According to DFT (r2SCAN), tetragonal SrMgHf₂O₆ [I-42m] (remark: doubtful: it includes the strain energy of another functional's geometry) has a mixing energy relative to SrHfO₃ and MgHfO₃ in the I4/mcm structure of -23.09 meV/atom. According to DFT-PBEsol, Sb substituting for Nb (next to 2 C and 4 N) in Nb2WCN2 [Amm2] (1 in 10) has a unit-cell edge length a of 2.875 angstrom, a lattice constant b of 2.942 angstrom, a length of lattice vector c of 15.28 angstrom, an average distance from the impurity site to the 6 nearest atoms of 2.387 angstrom and a per-atom volume change ΔV/V0 of 1.595 %. At the DFT-PBE level, neutral Liᵢ in trigonal Sn₅SiGe₆ [P31m] (36-atom cell, from the pure elements) shows a formation energy of -0.26 eV. At the DFT (LDA) level, neutral Al_Ga in monoclinic In₂GaAlN₄ [Pm] (32-atom cell) shows a theoretical largest Eg near the Fermi energy of 0.912 eV and a theoretical electronic gap between occupied and empty levels of 0.912 eV. At the PBEsol+D3 level, a sheet of GeS shows a valence band maximum below the vacuum level of 5.14 eV. At the RPBE level, ScTaNb2Re2 [Imm2] (remark: doubtful: it includes the strain energy of another functional's geometry) shows a formation energy per atom of -0.15 eV per atom. According to PET-MAD-S 1.6 (machine-learned potential), trigonal Ti₃CN₂ [P-3m1] has a shear modulus (VRH average) of 165.6 GPa, a VRH-averaged elastic modulus E of 407.6 GPa, a second-order elastic constant C11 of 465.8 GPa, a second-order elastic constant C12 of 139.9 GPa, a second-order elastic constant C13 of 155.9 GPa and a second-order elastic constant C33 of 432.5 GPa. At the vdW-DF-cx level, the (111) surface of fluorite-type nickel disilicide (9.3 Å film) shows a surface formation energy of 1.40 J m⁻². According to PET-OMat-S (machine-learned potential), the (11-20) surface of trigonal In₂AlP₃ [P3m1] (6.1 Å film) has a surface formation energy of 0.67 J m⁻². According to DFT-PBEsol, monoclinic InGaAl₂O₆ [Pm] has a formation energy per atom of -2.37 eV per atom. At the revPBE+D3(BJ) level, stishovite (SiO2) [P42/mnm] (remark: doubtful: it includes the strain energy of another functional's geometry) shows a formation energy per atom of -2.67 eV per atom. In the lab, it shows a formation enthalpy of -874.4 kJ/mol (stishovite, 298 K). According to PBEsol+D3, neutral Hᵢ in tetragonal GeSi₅N₈ [I-4] (56-atom cell, from the pure elements) (remark: doubtful: it includes the strain energy of another functional's geometry) has a formation energy of 2.71 eV. At the DFT-PBEsol level, the (100) surface of Ba-122 (Ba-122) (9.8 Å film) (remark: doubtful) shows a mean distance to the closest neighbouring atom of 2.472 angstrom, a geometric slab thickness excluding atomic radii of 8.015 angstrom and a shortest interatomic contact of 2.218 angstrom. According to DFT-PBE, Al substituting for Sn in SnS2 [I41/amd] (1 in 8) has a unit-cell edge length a of 7.382 angstrom, a length of lattice vector c of 10.48 angstrom, an average distance from the impurity site to the 6 nearest atoms of 2.464 angstrom and a per-atom volume change ΔV/V0 of -2.622 %. According to DFT-PBEsol, orthorhombic Ta₄NbN₅ [Amm2] has a unit-cell edge length a of 2.870 angstrom, a lattice constant b of 2.928 angstrom and a length of lattice vector c of 25.36 angstrom. According to PBE+D3(BJ), a sheet of SnZnSe2 [R3m] (1 layer) (remark: doubtful) has a CBM depth below vacuum of 4.86 eV. According to LDA (VWN), the (010) surface of monoclinic rhodium monosilicide [P2₁/c] (9.2 Å film) has a density of states N(E) averaged over approximately EF ± 0.4 eV of 0.337 states/eV per atom. At the HSE06@PBE level, neutral Vac_O (site 1 of 4) in monoclinic LaYNb₂O₈ [C2] (24-atom cell) shows a theoretical largest Eg near the Fermi energy of 3.446 eV and a theoretical electronic gap between occupied and empty levels of 1.822 eV. According to HSE06@PBE, the (001) surface of argutite (germanium oxide) (7.3 Å film) has a valence band maximum below the vacuum level of 8.50 eV. At the DFT-PBEsol level, neutral Cuᵢ in monoclinic Y₂ScInN₄ [C2/m] (32-atom cell, from the pure elements) shows a formation energy of 3.68 eV. At the PBE+D3(BJ) level, a 2D form of monoclinic SnPtS₂Se₂ [Pm] (1 layer) shows a mean distance to the closest neighbouring atom of 2.478 angstrom, a distance between the outermost atomic planes of 2.936 angstrom, a unit-cell edge length a of 3.684 angstrom and a lattice constant b of 6.358 angstrom. At the DFT-PBEsol level, a (10-10) thin film of RhBi (about 7 Å thick, with Sn for the outermost Bi) shows a theoretical Eg of 0.00 eV. At the vdW-DF-cx level, the (010) surface of orthorhombic titanium orthosilicate [Cmmm] (15.7 Å film) shows a surface formation energy of 1.49 J m⁻². At the SCAN level, a 2D form of ZrPtS₂Se₂ shows a theoretical largest Eg near the Fermi energy of 0.961 eV and a theoretical electronic gap between occupied and empty levels of 0.961 eV. At the revPBE+D3(BJ) level, AlN [F-43m] shows a theoretical min. direct gap of 4.229 eV. In the lab, AlN (F-43m) shows a smallest direct gap of 5.93 eV (film, spectroscopic ellipsometry). At the DFT-PBE level, the (11-20) surface of TiCu [P-6m2] (7.9 Å film) shows a density of states N(E) averaged over approximately EF ± 0.2 eV of 1.183 states/eV per atom. According to SCAN, Cs_Ba in tetragonal BaFe₂PAs [I4mm] (1 in 5) has a density of states N(E) averaged over approximately EF ± 0.4 eV of 0.705 states/eV per atom. At the PET-OMat-S (machine-learned potential) level, the (010) surface of orthorhombic PtCuSn₂ [Pnnm] (7.0 Å film) shows a surface formation energy of 0.80 J m⁻². According to DFT-PBEsol, tetragonal SnPb₂CGe₂ [I-4m2] has a formation energy per atom of 0.71 eV per atom. At the PBE+D3(BJ) level, a sheet of InGa2AlS6 [Cm] (1 layer) (remark: doubtful) shows a valence band maximum below the vacuum level of 6.23 eV. At the MACE-MPA-0+D3(BJ) (machine-learned potential) level, La4Pt4Bi3Sb [P-43m] shows a polycrystalline transverse sound velocity of 1.761 km/s and an elastic Debye temperature θD of 197.3 K. According to optB88-vdW, a 2D form of monoclinic WMoSe₄ [C2/m] (3 layers) has a theoretical Eg of 0.96 eV. In the lab, Mo0.5W0.5Se2 (monolayer, P63/mmc) shows an optical gap of 1.57 eV (monolayer, 300 K, photoluminescence).